DFT results

Co3 Ni3 Pd2 (Pm) by DFT (PBEsol) → density of states within about 0.2 eV of the Fermi level 1.276 states/eV per atom, spin polarisation near the Fermi level -76.13 %, largest spin moment on one atom 1.895 μB
NiAs-type molybdenum mononitride, ε = +1% along [0001], all other strain components zero by MACE-MPA-0 (machine-learned potential) → energy relative to the unstrained cell 1.425 meV/atom, uniaxial stress, positive in tension 4.461 GPa
Sn4SeTe3 (P4/mmm) by r2SCAN meta-GGA → density 6.250 g/cm³, mean distance to the nearest neighbour 3.097 Å, lattice constant a 4.452 Å, lattice constant c 12.56 Å, mean distance from the Sn site to its 6 nearest neighbours 3.145 Å
ordered Cs$_{0.5}$Li$_{1.5}$O (P-3m1) by HSE06+D3(BJ) → calculated band gap 3.31 eV
S1 Se1 Sn1 (P1), -0.5% isotropic strain within the (001) plane by HSEsol → calculated smallest direct gap 1.649 eV
Ag1 F6 Ti1 Tl2 (Fm-3m) by r2SCAN+rVV10 (remark: doubtful: it includes the strain energy of another functional's geometry) → formation energy -2.46 eV per atom
O6 Pb2 Sn1 Ti1 (R3m) by r2SCAN meta-GGA → calculated smallest direct gap 3.145 eV
manganese (Im-3m) by DFT (PBEsol) (remark: not the ground state) → volume 10.4 Å³ per atom [experiment: Mn (I-43m): volume = 12.20 Å³/atom (diffraction)]
Cs1 Na1 O12 Os4 (I-4m2) by SevenNet-0 (machine-learned potential) (remark: doubtful) → volume 14.8 Å³ per atom
Pb2 S6 Sn1 Ti1 (Pm) by r2SCAN meta-GGA (remark: doubtful: it includes the strain energy of another functional's geometry) → formation energy -0.76 eV per atom
Ti2AlO4 (Fd-3m), at 9 GPa by DFT (PBE) → density of states within about 0.4 eV of the Fermi level 0.468 states/eV per atom
BaPbHf2O6 (P4/mmm), at 5 GPa by GW (G0W0@PBEsol) → calculated band gap 4.17 eV
LiPd2Sn (Fm-3m) by DFT (PBEsol) → formation energy -0.67 eV per atom
fcc copper by DFT (PBEsol) → density of states within about 0.2 eV of the Fermi level 0.296 states/eV per atom, mean Fermi velocity 10.98 10⁵ m/s, shear modulus (Hill average) 58.92 GPa, Young's modulus (Hill average) 158.1 GPa, elastic constant C11 206.1 GPa, elastic constant C12 146.0 GPa [experiment: shear modulus = 48.3 GPa (fcc), Young's modulus = 130 GPa (soft), C11 = 169 GPa, C12 = 123 GPa (fcc, single crystal, 298 K)]
rutile TiO2 (P42/mnm) by DFT (PBEsol) (remark: without LO-TO splitting) → highest zone-center phonon frequency 797 cm⁻¹ [experiment: highest zone-centre phonon = 828 cm⁻¹ (300 K, polarised Raman)]
stibiocolumbite (SbNbO$_{4}$), +1% isotropic strain within the (001) plane by MACE-MPA-0 (machine-learned potential) (remark: doubtful) → volume 14.8 Å³ per atom [experiment: unstrained SbNbO4 (Pna21): volume = 13.47 Å³/atom (diffraction)]
Cl1 Ge2 N1, 2D slab by HSE06@PBE → ionization potential 4.99 eV
ordered PbS$_{0.5}$Se$_{0.5}$ (R-3m) by r2SCAN meta-GGA → calculated band gap 0.74 eV [experiment: PbS0.5Se0.5 (alloy, Fm-3m): band gap = 0.33 eV (300 K)]
zinc-blende ZnSe, +1% isotropic strain within the (111) plane by DFT (PBE) → calculated band gap 1.04 eV [experiment: unstrained ZnSe (cubic, F-43m): band gap = 2.8 eV]
Al1 Ba1 Br2 Ga1 O3 (P-62c) by DFT (PBEsol) → calculated smallest direct gap 2.671 eV
In6 S1 Se5, 2D slab by PBE+D3(BJ) (remark: doubtful) → electron affinity 4.25 eV
As4 Au4 Co4 La1 Y1 (Pm), +2% uniaxial strain parallel to [100] by MACE-MPA-0 (machine-learned potential) → volume 17.4 Å³ per atom
O2 Sn1 Zn1 (P4mm) by r2SCAN meta-GGA (remark: doubtful) → hole mass (harmonic mean over directions) 1.105 m_e
Ag2 In4 Li1 Na1 S8 (C2), +1.5% isotropic strain within the (001) plane by DFT (PBE) → calculated band gap 1.19 eV